[GGA-PBEsol] Ge3Si3N8 (#146), C at the N position (CN) (next to 3 Si), sublattice concentration 1/16: total spin moment per cell = 1 Bohr magnetons, maximum local spin moment = 0.368 Bohr magnetons
[GGA-PBEsol] In3GaPSb3 (#25), neutral Sb monovacancy (VSb) (site 1 of 3), 32 atoms per supercell: average outward displacement of the defect's nearest neighbors = -0.241 Å, greatest distance moved by any host atom = 0.735 Å
[GGA-PBE] In2O3 (0001) (#152), 4.9 Å thick layer (remark: doubtful: it includes the strain energy of another functional's geometry): specific surface energy = 1.11 J m-2
[GGA-PBEsol] Rb2AgInCl6 double perovskite (#225): ρ_calc = 3.681 g cm⁻³, average nearest-neighbour interatomic distance = 2.756 Å, length of lattice vector a = 10.30 Å, average distance between Cl and its 2 nearest neighbours = 2.576 Å
[LDA] HgSbTe2 (11-20) (#187), 5.2 Å thick layer (remark: doubtful): DOS within ~0.2 eV of EF = 0.396 states/eV per atom
[GGA-PBEsol] CdZn2Se3 (P63mc): enthalpy of formation = -0.61 eV atom⁻¹
[LDA] Li2PtF6 (001) (#136), 4.6 Å thick layer: calculated direct band gap = 2.343 eV
[WC] L12 Ni3Pd (111), 6.3 Å thick layer: DOS within ~0.2 eV of EF = 1.986 states/eV per atom, spin polarisation in the vicinity of the Fermi level = -78.24 %, maximum local spin moment = 0.801 Bohr magnetons
[revTPSS] L12 HfRh3, Ti at the Hf position (TiHf), sublattice concentration 1/8 (remark: doubtful: it includes the strain energy of another functional's geometry): substitutional energy = 0.57 eV
[PW91] HfTi3N4 (010) (#12), 7.7 Å thick layer: work function φ = 3.22 eV
[LDA] ε-ZrH2 (I4/mmm), O substituting for H, 1 in 32 (remark: doubtful: it includes the strain energy of another functional's geometry): substitutional energy = -3.99 eV
[GGA-PBE] La2AlGaO6 (#12): energy of mixing ΔE_mix (reference states: LaGaO3 and LaAlO3, both in space group Imma) = 4.430 meV per atom
[GGA-PBE] beta-ZrSi (#63): length of lattice vector a = 3.777 Å, unit-cell parameter b = 9.960 Å, cell length c = 3.768 Å, ρ_calc = 5.592 g cm⁻³, average nearest-neighbour interatomic distance = 2.599 Å, average distance between Zr and its 7 nearest neighbours = 2.798 Å [lab value: a = 3.752, b = 9.9, c = 3.749 Å (powder, Debye-Scherrer X-ray diffraction, on the paper's own axes); ZrSi (phase not stated): density 5.5 g/cm³]
[GGA-PBE] Pt2GeSi (#31): length of lattice vector a = 3.655 Å, unit-cell parameter b = 5.801 Å, cell length c = 6.082 Å, ρ_calc = 12.64 g cm⁻³, average nearest-neighbour interatomic distance = 2.480 Å, separation of the closest pair of atoms = 2.437 Å
[MACE-MPA-0 (machine-learned potential)] B20 FeSi (001), 4.4 Å thick layer: specific surface energy = 1.98 J m-2
[GGA-PBEsol] alpha-Ta (110), 7.0 Å thick layer: work function φ = 4.88 eV [lab value: work function 4.8 eV (bcc, (110) face)]